Q: What does HSE06 hybrid DFT give for Bi2OS2 (P21/c, monoclinic)?
A: The volume is 22.0 A^3/atom.

Q: What does HSE06 hybrid DFT give for Cs2Mg2Zn6As3P3 (Fmm2, orthorhombic) (ordered Fmm2 structure with 57% unlike-atom pairs)?
A: The volume is 23.4 A^3/atom.

Q: What does DFT (PBEsol) give for cadmium cobalt aluminum oxide (CdCoAl4O8) (F-43m, cubic)?
A: The volume is 10.0 A^3/atom.

Q: What does DFT (PBEsol) give for intermetallic Fe2PtNi9 (Cmmm, orthorhombic) (uniaxial [001] strain of -1.5%)?
A: The volume is 10.9 A^3/atom.

Q: What does PET-OMat-S (machine-learned potential) give for Rh2CoSe6 (C2/m)?
A: The volume is 18.8 A^3/atom.

Task: estimate the DFT (PBEsol) result for intermetallic La2Rh (R-3m, rhombohedral).
Answer: volume 29.7 A^3/atom

Task: estimate the r2SCAN meta-GGA result for magnesium rhodium cobalt carbide (MgRhCo2C) (P4/mmm, tetragonal) (remark: doubtful).
Answer: volume 11.6 A^3/atom

Q: What does PET-OMAD-S (machine-learned potential) give for V4AlB5 (Amm2)?
A: The volume is 9.3 A^3/atom.

Task: estimate the MACE-MPA-0 (machine-learned potential) result for ZnAl2O4 spinel (Fd-3m, cubic).
Answer: volume 9.8 A^3/atom
Experiment gives it a volume of 9.44 Å³/atom (diffraction).

Q: What does DFT (PBEsol) give for cubic TiAl3 (uniaxial [110] strain of -3%)?
A: The volume is 15.1 A^3/atom.

Task: estimate the MS2 result for intermetallic ScPd2Li (Fm-3m, cubic).
Answer: volume 15.6 A^3/atom

Q: What does rev-vdW-DF2 give for vanadium tin platinum sulfide (VSn2PtS8) (P2/m, monoclinic) (uniaxial [100] strain of -2.4%)?
A: The volume is 20.4 A^3/atom.

Task: estimate the PET-OMAD-S+D3(BJ) (machine-learned potential) result for Ga4B3As7 (R3m, rhombohedral) (+2% (0001) biaxial strain).
Answer: volume 18.7 A^3/atom

Task: estimate the N12 result for CaLa2SiO6 (R-3, rhombohedral).
Answer: volume 12.1 A^3/atom

Task: estimate the r2SCAN+D3(BJ) result for C13H6S12 (P-1, triclinic) (at p = 0.5 GPa).
Answer: volume 14.4 A^3/atom
Experimentally, C13H6S12 (P-1) at ambient pressure has a volume of 15.35 Å³/atom (150 K, diffraction).

Q: What does HSE06+D3 give for Ar (P63/mmc, hexagonal) (at p = 8 GPa)?
A: The volume is 23.7 A^3/atom.